DFT results

Within MS2, A15 V₃Al (+1.5% biaxial strain in the (001) plane, other dimensions held) is found to have a density of states within about 0.2 eV of the Fermi energy of 1.805 states/eV per atom. Ni3Sn-type Ti₃In (+1% biaxial strain in the (0001) plane, other dimensions held) was studied in r2SCAN, where its density of states within about 0.2 eV of the Fermi energy equals 0.876 states/eV per atom, its strain energy equals 2.328 meV/atom and its average in-plane stress (tensile positive) equals 2.619 GPa. Within WC, LaFe₂Si (P6₃/mmc) is found to have a density of states within about 0.2 eV of the Fermi energy of 0.729 states/eV per atom, a spin polarization near E_F of -2.04 % and a highest spin magnetic moment among all atomic sites of 1.521 μ_B. Within PBEsol, Zr₄Mo₂C₃ (P3m1) (on the lattice of Ta4Mo2C3) is found to have a density of states within about 0.2 eV of the Fermi energy of 0.904 states/eV per atom. When unstrained UCu2Si2 (I4/mmm) is measured, the ordered moment is 2 μB (for U, neutron powder diffraction). Within mBEEF, UCu₂Si₂ (P4/nmm) (+3% biaxial strain in the (100) plane) is found to have a density of states within about 0.2 eV of the Fermi energy of 0.795 states/eV per atom, a spin polarization near E_F of 62.81 % and a highest spin magnetic moment among all atomic sites of 2.285 μ_B. Ga₄Bi₃Sb (I4mm) was studied in PBEsol, where its density of states within about 0.2 eV of the Fermi energy equals 0.276 states/eV per atom. In experiments on unstrained Fe3Si (Fm-3m), the ordered moment is 2.2 μB (for Fe). Within LDA, gupeiite (Fe₃Si) (+2.4% uniaxial strain along [001], other dimensions held) is found to have a density of states within about 0.2 eV of the Fermi energy of 1.099 states/eV per atom, an average v_F of 1.749 10⁵ m/s, a spin polarization near E_F of 25.44 % and a highest spin magnetic moment among all atomic sites of 2.372 μ_B. FeCo2Ni2 (R3m) (+1.5% biaxial strain in the (0001) plane, other dimensions held) was studied in PBEsol, where its density of states within about 0.2 eV of the Fermi energy equals 1.197 states/eV per atom, its spin polarization near E_F equals -69.83 %, its highest spin magnetic moment among all atomic sites equals 2.490 μ_B, its strain energy equals 6.986 meV/atom and its average in-plane stress (tensile positive) equals 7.086 GPa. In experiments on Co4N (Pm-3m), the ordered moment is 1.75 μB (film, for Co, 17 K, polarised neutron reflectivity at 0.5 T). antiperovskite Co₄N (+2.25% biaxial strain in the (001) plane, other dimensions held) was studied in AM05, where its density of states within about 0.2 eV of the Fermi energy equals 1.385 states/eV per atom, its spin polarization near E_F equals -80.29 %, its highest spin magnetic moment among all atomic sites equals 1.917 μ_B, its strain energy equals 17.38 meV/atom and its average in-plane stress (tensile positive) equals 11.96 GPa. Within LDA, TiNi₃SiGe (P6̄m2) is found to have a density of states within about 0.2 eV of the Fermi energy of 0.723 states/eV per atom. Within r2SCAN, Sc2AuAl3 (P3m1) (on the lattice of Sc2AuGa3) is found to have a density of states within about 0.2 eV of the Fermi energy of 0.357 states/eV per atom. Ni₅Cu₂Sn (I4/mmm) was studied in v2-sregTM, where its density of states within about 0.2 eV of the Fermi energy equals 0.934 states/eV per atom. SrPd₅Ga₂ (Immm) (-1.2% biaxial strain in the (100) plane) was studied in SOGGA11, where its density of states within about 0.2 eV of the Fermi energy equals 0.289 states/eV per atom. Within PBEsol, Ta₈Mg (I4/mmm) is found to have a density of states within about 0.2 eV of the Fermi energy of 1.054 states/eV per atom. Within LDA (VWN), HfZrPt2Pd4 (P4/mmm) (remark: doubtful: the average over energy may be far from the value at the Fermi level itself, and can even change the other way) is found to have a density of states within about 0.2 eV of the Fermi energy of 0.283 states/eV per atom. Pt₂ZnSi (P2₁/m) was studied in r2SCAN-L, where its density of states within about 0.2 eV of the Fermi energy equals 0.374 states/eV per atom. HfCoSn (P6̄2m) was studied in PBEsol (remark: doubtful: the average over energy may be far from the value at the Fermi level itself, and can even change the other way), where its density of states within about 0.2 eV of the Fermi energy equals 0.313 states/eV per atom. Within r2SCAN+SOC, Hf₆Sn₂As (P6̄2m) is found to have a density of states within about 0.2 eV of the Fermi energy of 0.388 states/eV per atom. Within SCAN, Co₂C (Pnnm) is found to have a density of states within about 0.2 eV of the Fermi energy of 0.888 states/eV per atom. Co₂Ag₂Ru₃ (Cm) was studied in HSE06 (remark: doubtful: it relaxed to a cell whose proportions differ from the given one's by over 8%), where its density of states within about 0.2 eV of the Fermi energy equals 0.426 states/eV per atom, its spin polarization near E_F equals -35.57 % and its highest spin magnetic moment among all atomic sites equals 2.261 μ_B. Mg₇Sn (Fm3̄m) (+1% biaxial strain in the (001) plane) was studied in PBEsol, where its density of states within about 0.2 eV of the Fermi energy equals 0.395 states/eV per atom, its strain energy equals 1.030 meV/atom and its average in-plane stress (tensile positive) equals 0.649 GPa. Within LDA, La₄Zn₂Al (R3̄m) is found to have a density of states within about 0.2 eV of the Fermi energy of 0.982 states/eV per atom. HfGe2 (Cmcm) was studied in M06-SX, where its density of states within about 0.2 eV of the Fermi energy equals 0.210 states/eV per atom. Zr3O (P6322) (+3% biaxial strain in the (11-20) plane) was studied in PBEsol, where its density of states within about 0.2 eV of the Fermi energy equals 0.755 states/eV per atom, its strain energy equals 17.96 meV/atom and its average in-plane stress (tensile positive) equals 5.135 GPa. η-AuSn₄ (Ccce) was studied in vdW-DF3-opt2, where its density of states within about 0.2 eV of the Fermi energy equals 0.454 states/eV per atom. Within r2SCAN, Sc₄AsSe₃ (Cmmm) (+3% uniaxial strain along [010]) is found to have a density of states within about 0.2 eV of the Fermi energy of 0.495 states/eV per atom, a strain energy of 9.167 meV/atom and an axial stress under uniaxial loading (tensile positive) of 4.617 GPa. Within BLYP, Ti₅Cu₄Al (P4/mmm) (on the lattice of Ti5Ru4Al) is found to have a density of states within about 0.2 eV of the Fermi energy of 0.938 states/eV per atom, a spin polarization near E_F of -14.03 % and a highest spin magnetic moment among all atomic sites of 0.632 μ_B. Within r2SCAN+rVV10, HfWN (P4/nmm) is found to have a density of states within about 0.2 eV of the Fermi energy of 0.401 states/eV per atom. Ta₂Co₃Al (Cmmm) was studied in SOGGA, where its density of states within about 0.2 eV of the Fermi energy equals 0.957 states/eV per atom. TiNi₂Ga (P4/mmm) (on the lattice of TiNi2Al) was studied in PBEsol, where its density of states within about 0.2 eV of the Fermi energy equals 0.824 states/eV per atom and its average v_F equals 3.014 10⁵ m/s. Ta4ZnGaC2 (P-6m2) was studied in mBEEF, where its density of states within about 0.2 eV of the Fermi energy equals 0.344 states/eV per atom. Within TPSS, HfWTi2Si4 (Pmm2) (at 12 GPa) is found to have a density of states within about 0.2 eV of the Fermi energy of 0.429 states/eV per atom.